First-principles data

Compound	Symmetry	System	Method	Remark	Result	expt.
NaAgCu₂O₄	#12	-	r2SCAN+U	-	density 5.73 g/cc; E_hull (compound itself excluded from the hull) 43 meV/atom	-
ordered ZnSe₀.₂₅S₀.₇₅	#186	-	HSE06	-	calculated smallest direct band-gap energy E_g,dir 3.14 eV; calculated E_g (with SOC) 3.07 eV	-
LiVAu₆	#225	-	r2SCAN	-	modulus of rigidity (G) 27 GPa; elastic modulus (E) 76 GPa	-
Co₃Mn₇O₁₁	#4	-	r2SCAN+U	-	bulk modulus B 121 GPa	-
AlSbTe	#62	-	HSE06+D3	relaxed again to a c axis 7% shorter than its try's	highest Γ-point phonon frequency without LO–TO splitting (HSE06) 396 cm^-1; HSE06 intensity of the strongest IR band as a share of the total IR intensity 40 %; band strength A of the most intense infrared absorption with the HSE06 hybrid functional 290 km/mol per formula unit; volume-normalised total infrared band strength at the HSE06 level 8.47 km/mol per Å³	-
LaNdAl2O6	R32	-	r2SCAN	-	ΔH_f -3.59 eV/atom	-
LaSi₃O₂	#164	-	Meep, on r2SCAN with the gap of HSE06	-	WGP ER (λ = 365 nm) 17.3 dB; wire grid polarizer transmission (365 nm) 71 %	-
ScAsSe₂S	#176	-	r2SCAN+rVV10	-	magnetization M 0.00 μB per atom	-
CsNdCuTe₃	#63	wavelength: 1550, thickness: 10	r2SCAN	-	plasma energy (minimum over polarisation directions) 0.91 eV; ω_p,mid/ω_p,max (principal values) 0.67; reflectance R at λ = 1550 nm 61 %; negative of the ratio of the real to the imaginary part of the permittivity at 1550 nm 1.31; L* colour parameter 52; red–green coordinate a* -2	-
2H-NbSe₂	#194	-	r2SCAN	-	V/N 23.5 Å^3/atom	volume 21.44 Å³/atom (diffraction)
SrFe₄O₇	#149	-	r2SCAN	-	V/N 12.7 Å^3/atom	-
PtHf2Se2	I4/mmm	-	r2SCAN+rVV10	-	V/N 20.1 Å^3/atom	-
SnSe	#58	(100)-oriented surface	r2SCAN	-	E_surf 0.10 J m-2	-
PbTbF₅	#156	(0001)-oriented surface	r2SCAN	-	E_surf 0.27 J m-2	-
La₃ScAlS₇	#173	-	r2SCAN	-	density 4.18 g/cc; E_hull (compound itself excluded from the hull) 37 meV/atom; energy of cohesion 5.54 eV/atom; density of states at the Fermi level 0.33 per eV per atom	-
Cu₅Te₄	#99	-	r2SCAN	-	ΔH_f -0.07 eV/atom	-
tetragonal PdBi₂	-	-	r2SCAN+rVV10	-	density 11.79 g/cc; E_hull (compound itself excluded from the hull) 49 meV/atom; energy of cohesion 3.35 eV/atom; density of states at the Fermi level 0.42 per eV per atom	density 11.87 g/cm³ (β, X-ray density)
MoO₃	#157	-	r2SCAN+rVV10	-	ΔH_f -2.07 eV/atom	MoO3 (Pnma): formation enthalpy -180 kcal/mol
TlCu₃S₂	#14	-	perturbation theory (r2SCAN)	-	high-frequency dielectric constant used as input to AMSET 11.4	-
β-NaFeO2-type MgSiN₂	-	-	r2SCAN, of the electrons alone, at long wavelengths	-	linear birefringence 0.030; n 2.018	-
Te3S	P3121	temperature: 600, bands: hse06, carriers: electrons, doping: 19	AMSET without the carriers' screening of phonons (r2SCAN's bands fitted to HSE06's, with spin-orbit coupling)	-	Seebeck coefficient calculated with AMSET at 600 K and an electron concentration of 10¹⁹ cm⁻³ -388 μV/K; peak n-type thermoelectric power factor S²σ at 600 K from AMSET 20.7 μW/(cm K²); AMSET-calculated best-axis power factor (PF) at 600 K, maximized over electron concentration 21.3 μW/(cm K²); thermoelectric power factor (PF) anisotropy ratio, best/worst axis, with electron doping optimised for the best axis (AMSET, T = 600 K) 1.0; zT_max (n-type, 600 K, assumed κ_lat) 0.82	-
GeSe	#63	-	r2SCAN+rVV10	-	ΔH_f -0.21 eV/atom	GeSe (Pnma): formation enthalpy -50.3 kJ/mol, or -0.26066 eV/atom (298.15 K)
2H-BaNiO3	P63/mmc	-	r2SCAN+U+rVV10	-	bulk modulus B 104 GPa	-
Bi₂Te₃	#71	-	HSE06+D3	without spin-orbit coupling	calculated VBM–CBM gap 0.11 eV	Bi2Te3 (rhombohedral): band gap 0.15 eV (approximate)
Ba₂CuO₃	#71	-	r2SCANh	-	V/N 16.9 Å^3/atom	-
DyTiNbO₆	#14	-	HSE06	4f levels left out	calculated VBM–CBM gap 4.97 eV	-
Ag₃Sn₂Ge₃As₆	#217	temperature: 300	Boltzmann equation in r2SCAN	-	mean phonon Γ/ω (r2SCAN, 300 K) 4.3 %	-
BaSnGePN₅	#19	-	HSE06	-	calculated smallest direct band-gap energy E_g,dir 3.02 eV	-
K2Hg3NiO6	R-3	temperature: 600, bands: hse06, carriers: electrons, doping: 19	AMSET without the carriers' screening of phonons (r2SCAN's bands fitted to HSE06's, with spin-orbit coupling)	-	Seebeck coefficient calculated with AMSET at 600 K and an electron concentration of 10¹⁹ cm⁻³ -606 μV/K; peak n-type thermoelectric power factor S²σ at 600 K from AMSET 2.2 μW/(cm K²); AMSET-calculated best-axis power factor (PF) at 600 K, maximized over electron concentration 2.2 μW/(cm K²); thermoelectric power factor (PF) anisotropy ratio, best/worst axis, with electron doping optimised for the best axis (AMSET, T = 600 K) 1.0; zT_max (n-type, 600 K, assumed κ_lat) 0.13	-
KCr₃S₃	#176	-	r2SCAN	-	modulus of rigidity (G) 15 GPa; elastic modulus (E) 37 GPa	-
Nb₅S₄	#87	-	r2SCAN	-	modulus of rigidity (G) 65 GPa; elastic modulus (E) 168 GPa	-
SrPb₄Te₅	#71	-	r2SCAN	-	optical dielectric constant calculated with r2SCAN 16.60	-